DFT results

* orthorhombic PbZrO3 [Amm2]: CHGNet 0.3.0 (machine-learned potential) V/N 15.3 Å^3/atom; vs lab value: volume = 14.36 Å³/atom (diffraction)
* cubic ordered CdSe0.75S0.25 [Pm-3m]: DFT (LDA) V/N 21.3 Å^3/atom